Q: What does r2SCAN+U give for Bi$_{2}$FeTiO$_{6}$ (No. 1)?
A: The zz component of the Fe electric-field-gradient tensor in its principal axis system is 15.6 ×10²¹ V/m², the EFG asymmetry parameter η at the Fe site is 0.35, the zz component of the Ti electric-field-gradient tensor in its principal axis system is 2.63 ×10²¹ V/m², the EFG asymmetry parameter η at the Ti site is 0.21, the Ti quadrupolar coupling constant C$_{Q}$ (absolute value) is 15.7 MHz and the Ti NQR frequency ν$_{NQR}$ (highest line) is 3.36 MHz.

Q: What does r2SCAN+U give for Mg30CoSnO32 (P4/mmm)?
A: The zz component of the Co electric-field-gradient tensor in its principal axis system is -9.71 ×10²¹ V/m², the EFG asymmetry parameter η at the Co site is 0.98, the Co quadrupolar coupling constant C$_{Q}$ (absolute value) is 98.6 MHz, the Co NQR frequency ν$_{NQR}$ (highest line) is 18.9 MHz, the zz component of the Sn electric-field-gradient tensor in its principal axis system is 0.14 ×10²¹ V/m² and the EFG asymmetry parameter η at the Sn site is 0.17.

Q: What does r2SCAN meta-GGA give for Sc$_{5}$Ir$_{4}$Zn (No. 123)?
A: The zz component of the Zn electric-field-gradient tensor in its principal axis system is 3.74 ×10²¹ V/m², the EFG asymmetry parameter η at the Zn site is 0.00, the Zn quadrupolar coupling constant C$_{Q}$ (absolute value) is 11.0 MHz and the Zn NQR frequency ν$_{NQR}$ (highest line) is 3.31 MHz.

Task: estimate the r2SCAN+rVV10 result for 3R-NbSe2 (R3m).
Answer: zz component of the Nb electric-field-gradient tensor in its principal axis system -7.84 ×10²¹ V/m², EFG asymmetry parameter η at the Nb site 0.00, Nb quadrupolar coupling constant C$_{Q}$ (absolute value) 60.7 MHz and Nb NQR frequency ν$_{NQR}$ (highest line) 10.1 MHz
Measurements on NbSe2 (P63/mmc) find a quadrupole coupling of 62 MHz (for Nb, roughly, for ⁹³Nb, above the charge-density-wave transition, by nuclear magnetic resonance).

Task: estimate the r2SCAN meta-GGA result for Ba2YbAg5S6 (C2/m).
Answer: zz component of the Ba electric-field-gradient tensor in its principal axis system 1.54 ×10²¹ V/m², EFG asymmetry parameter η at the Ba site 0.77, Ba quadrupolar coupling constant C$_{Q}$ (absolute value) 8.81 MHz and Ba NQR frequency ν$_{NQR}$ (highest line) 4.82 MHz

Q: What does r2SCAN meta-GGA give for BaSr$_{2}$Zn (No. 99)?
A: The zz component of the Ba electric-field-gradient tensor in its principal axis system is -2.06 ×10²¹ V/m², the EFG asymmetry parameter η at the Ba site is 0.00, the Ba quadrupolar coupling constant C$_{Q}$ (absolute value) is 11.8 MHz, the Ba NQR frequency ν$_{NQR}$ (highest line) is 5.88 MHz, the zz component of the Zn electric-field-gradient tensor in its principal axis system is 0.71 ×10²¹ V/m² and the EFG asymmetry parameter η at the Zn site is 0.00.

Q: What does r2SCAN meta-GGA give for Li2Mg2RhPdZn2 (P-4m2)?
A: The zz component of the Mg electric-field-gradient tensor in its principal axis system is -0.36 ×10²¹ V/m², the EFG asymmetry parameter η at the Mg site is 0.79, the Mg quadrupolar coupling constant C$_{Q}$ (absolute value) is 1.73 MHz, the Mg NQR frequency ν$_{NQR}$ (highest line) is 0.474 MHz, the zz component of the Rh electric-field-gradient tensor in its principal axis system is -0.71 ×10²¹ V/m² and the EFG asymmetry parameter η at the Rh site is 0.00.

Q: What does r2SCAN meta-GGA give for LiAlCr$_{4}$S$_{8}$ (No. 216)?
A: The zz component of the Li electric-field-gradient tensor in its principal axis system is 0.00 ×10²¹ V/m², the zz component of the Al electric-field-gradient tensor in its principal axis system is 0.082 ×10²¹ V/m², the EFG asymmetry parameter η at the Al site is 0.00, the Al quadrupolar coupling constant C$_{Q}$ (absolute value) is 0.291 MHz, the Al NQR frequency ν$_{NQR}$ (highest line) is 0.087 MHz and the zz component of the Cr electric-field-gradient tensor in its principal axis system is -0.56 ×10²¹ V/m².